Calculated properties

Experimentally, PbTiO3 (P4mm) at ambient pressure has a Debye temperature of 337 K (polycrystal, calorimetric, specific heat). SevenNet-l3i5 (machine-learned potential) gives lead titanium oxide [Pm-3m, cubic] (pressure: 5 GPa) a speed of sound (longitudinal, polycrystalline) of 6.213 km s⁻¹, a v_t (polycrystal) of 3.369 km s⁻¹ and a θ_D from elastic constants of 486.3 K.